DFT results

NbSi2C3 (P3m1), biaxially strained by -3.6% in the (11-20) plane by r2SCAN → lattice constant a 3.100 Å, lattice constant c 15.53 Å, density 4.624 g/cm³, mean distance to the nearest neighbour 1.886 Å, shortest distance from C to its first shell of neighbours 1.844 Å, longest distance from C to its first shell of neighbours 2.106 Å
Ba2HfTaO6 (P4/mmm), -3.6% uniaxial deformation along [001] by r2SCAN (remark: doubtful: the k-mesh, or the interpolation on it, may be too coarse) → density of states within about 0.2 eV of the Fermi level 0.197 states/eV per atom
TiVO3 (R-3), biaxially strained by -1% in the (0001) plane by PBE (remark: not the ground state) → volume 10 Å³ per atom
In6P2As3Sb (P3m1) by PET-OMAD-S (machine-learned potential) → elastic constant C44 37.53 GPa, Poisson's ratio (Hill average) 0.315, longitudinal speed of sound in a polycrystal 3.858 km/s, transverse speed of sound in a polycrystal 2.004 km/s, elastic Debye temperature 236.0 K
VNbCN (P3m1), biaxially strained by -1.5% in the (0001) plane by PBEsol → density of states within about 0.2 eV of the Fermi level 0.463 states/eV per atom, mean Fermi velocity 3.740 10⁵ m/s, energy relative to the unstrained cell 9.821 meV/atom, mean in-plane stress, positive in tension -10.87 GPa
La2FeAlO6 (P4/mmm), at 5 GPa by PBE → density of states within about 0.2 eV of the Fermi level 0.264 states/eV per atom, spin polarisation near the Fermi level -57.62 %
Sn3Ge3N8 (P-6) by PBEsol → mean electron mass 0.16 electron masses
Zn3S2Te (P3m1), biaxially strained by +1% in the (0001) plane by HSEsol → calculated band gap 1.3 eV
β-magnesium arsenide (P-3m1), biaxially strained by +1% in the (10-10) plane by PBEsol → calculated smallest direct gap 0.896 eV [measured: unstrained Mg3As2 (cubic, Ia-3): band gap 2.6 eV]
Ba2LaNbO6 (C2/m), -0.8% biaxial strain in the (010) plane by r2SCAN → lattice constant a 10.44 Å, lattice constant b 6.136 Å, lattice constant c 6.122 Å, density 6.236 g/cm³, mean distance to the nearest neighbour 2.171 Å, shortest distance from La to its first shell of neighbours 2.372 Å
HfPtS2Se2 (P2/m) by PBE+D3(BJ) (remark: doubtful) → mean electron mass 0.46 electron masses
zirconium diselenide (P42/nmc) by TASK → calculated band gap 1.0 eV [measured: ZrSe2 (phase not stated): band gap 1.2 eV (single crystal, 298 K, indirect, E perpendicular to c, optical transmission)]
SiO2 (C2/c), -4.5% uniaxial strain along [010] by PBEsol (remark: without LO-TO splitting) → top optical phonon 1234 cm⁻¹ [measured: unstrained SiO2 (rutile (stishovite), P42/mnm): highest zone-centre phonon 967 cm⁻¹ (Raman scattering)]
magnesium metagermanate (C2/m) by PBE → mean electron mass 0.35 electron masses
ordered W0.5Mo0.5S2 (C2/m), at 3 GPa by r²SCAN+rVV10 → hole mass (harmonic mean over directions) 0.566 m_e
YScGa4Al2N8 (I-4m2) by PBE → volume 13 Å³ per atom
FeCo2PtB4 (Pm) by PBEsol (remark: doubtful) → density of states within about 0.2 eV of the Fermi level 0.240 states/eV per atom
MoSi2C3 (P3m1) by PET-OMat-S (machine-learned potential) → elastic constant C44 46.80 GPa
AuGaTe2 (P-3m1) by HSE06 → calculated band gap 0.0 eV
strontium titanate (P4mm), at 20 GPa by r²SCANh → calculated smallest direct gap 3.574 eV [measured: SrTiO3 (cubic perovskite) at ambient pressure: smallest direct gap 3.75 eV (298 K, Gamma-Gamma)]
vanadium dioxide, isolated sheet by WC → spin polarisation near the Fermi level 99.50 %
ordered Ga0.75Al0.25N (P-43m), biaxially strained by +0.8% in the (001) plane by GFN1-xTB (tight binding) → volume 13 Å³ per atom
IrCu3Al8 (C222), biaxially strained by +3% in the (010) plane by PET-OMAD-S (machine-learned potential) → volume 15 Å³ per atom
BiRuO3 (R3c) by MACE-MPA-0 (machine-learned potential) → bulk modulus 123 GPa